Simulation summary

Compound	Symmetry	Case	Functional	Remark	Result	experimental value
BaSr3Zn2	P4mm	uniaxially strained by +2% along [001], zero transverse strain	PBEsol	-	mean density of states in a window of roughly ±0.2 eV centred on E_F 0.817 states/eV per atom; strain energy 1.564 meV/atom; uniaxial stress (tension positive) 0.653 GPa	-
MgZnO2	P4/mmm	under uniaxial strain of -0.5% in the [110] direction	r2SCAN	-	mean strain normal to the load axis 0.157 %	-
Hf3Zn2Sn	P4/mmm	-	optB88-vdW	-	calculated energy gap 0.00 eV	-
RbInS2	I4/mcm	-	r2SCAN	-	volumetric mass density 3.966 g/cm^3; mean nearest-neighbour distance 2.726 Å; lattice parameter along the a axis 8.074 Å; c-axis lattice parameter 6.792 Å; Rb-site bond length averaged over the 10 nearest neighbours 3.458 Å	-
CsBC	P-6m2	-	LDA	-	ΔE_f 0.53 eV per atom	-
Mg2PbGeP4	I-4	-	r2SCAN	-	average volume per atom 24.2 Å^3/atom	-
NaAgF4	I4/mcm	-	PBEsol	-	average volume per atom 13.5 Å^3/atom	volume = 13.50 Å³/atom (diffraction)
Nb4RuAlC2	P-6m2	-	PET-OMat-S (machine-learned potential)	-	ΔE_f -0.43 eV per atom	-
In2Al3Sb4As	R3m	-	MN15-L	-	direction-averaged hole mass m_h (harmonic mean) 0.163 m_0	-
LiBaAlBi2	I-4m2	-	PET-OMat-S (machine-learned potential)	-	stiffness matrix element C44 10.16 GPa; Poisson's ratio (Voigt–Reuss–Hill average) 0.323; v_L (polycrystal) 2.752 km/s; polycrystalline shear wave velocity 1.408 km/s; Θ_D (elastic) 150.1 K	-
ScAlTa2O8	P2/m	-	MACE-MPA-0 (machine-learned potential)	-	ΔE_f -3.19 eV per atom	-
Zr2CrFe3	R-3m	-	HSE06	not the ground state; doubtful	lowest ω_opt(Γ) (< 0 if imaginary) 124.6 1/cm	-
LaPd5Sn2	I4/mmm	-	vdW-DF-C09	doubtful: it includes the strain energy of another functional's geometry	ΔE_f -0.54 eV per atom	-
YZrNi4Ga2	P-6m2	-	PBEsol	-	stiffness matrix element C33 180.9 GPa; stiffness matrix element C44 48.80 GPa; Poisson's ratio (Voigt–Reuss–Hill average) 0.323; v_L (polycrystal) 5.160 km/s; polycrystalline shear wave velocity 2.641 km/s; Θ_D (elastic) 357.5 K	-
CoPt2Ni	P4/mmm	-	HSE06	doubtful: the run may have ended in a false, metastable or unconverged electronic or spin state	lowest ω_opt(Γ) (< 0 if imaginary) 115.8 1/cm	-
W3Mo2Ru	P4/mmm	-	LDA	doubtful: it includes the strain energy of another functional's geometry	ΔE_f 0.12 eV per atom	-
Al5P3NSb	R3m	-	r2SCAN+SOC	-	ΔE_f -0.50 eV per atom	-
Zn4SSe2Te	Cmmm	-	r2SCAN	-	Θ_D (elastic) 305.0 K	-
SnPbGe7Si	Cm	-	GFN1-xTB (tight binding)	-	frequency of the highest optical mode at Γ in the computed cell 332.7 1/cm	-
Ca4AsSeSCl	I-4m2	under uniaxial strain of +0.5% in the [100] direction	r2SCAN	-	strain energy 0.212 meV/atom; uniaxial stress (tension positive) 0.534 GPa	-
In3As2	R-3m	-	GFN1-xTB (tight binding)	without LO-TO splitting	highest phonon wavenumber at q = 0 (without LO–TO splitting) 221 1/cm	-
Ti2CSb	R-3m	-	PBEsol	-	electron-phonon resistivity at 300 K 26.2 uOhm cm	-
Ca3SiO	Imma	-	LDA	-	ΔE_f -1.80 eV per atom	-
Ca2TlInBr5Cl	P1	-	PBEsol	-	calculated E_g^dir 3.402 eV	-